formula	symmetry	experiment	functional	remark	formation energy [eV/atom]
tetragonal RbLi2F3	I4/mmm	-	MS-B86bl	doubtful: it includes the strain energy of another functional's geometry	-2.7
SrPdAgSi2	I-4m2	-	r²SCAN+rVV10	doubtful: it includes the strain energy of another functional's geometry	-0.5
trigonal InSiS3	P-31m	-	PET-MAD-S 1.6+D3(BJ) (machine-learned potential)	-	-0.8
monoclinic Sr2Cu2HfSe5	C2/m	-	r2SCAN	-	-1.5
tetragonal ZrScCo4Al2	P4/mmm	-	rev-vdW-DF2	doubtful: it includes the strain energy of another functional's geometry	-0.5
AgCu9	C2/m	-	HSE06	doubtful: it includes the strain energy of another functional's geometry	0.0
tetragonal Pt9CuZn2	P4/mmm	-	optB88-vdW	doubtful: it includes the strain energy of another functional's geometry	-0.2
hexagonal TaCo6Si6	P6/mmm	-	r2SCAN	-	-0.4
cubic Ta12SnAu3	Fm-3	-	PBEsol	-	-0.1
BaAl2O4	P6322	BaAl2O4 (P63): formation enthalpy = -2324 kJ/mol (298 K, Kubaschewski's thermochemical tables)	HSE06	-	-3.2
tetragonal Ni5SnSe2	I4/mmm	-	rVV10	-	-0.2
TaTiNb2Zn12	I4/mmm	-	HSE06	doubtful: it includes the strain energy of another functional's geometry	-0.1
CoTeO3	Pnma	-	N12	not the ground state	-0.8
monoclinic La4GeSb	P21/m	-	LDA	doubtful: it includes the strain energy of another functional's geometry	-0.7
monoclinic InAl5As6	C2	-	r²SCAN+D4	-	-0.6
monoclinic FeTa2S6	C2/m	-	r²SCAN+rVV10	-	-1.0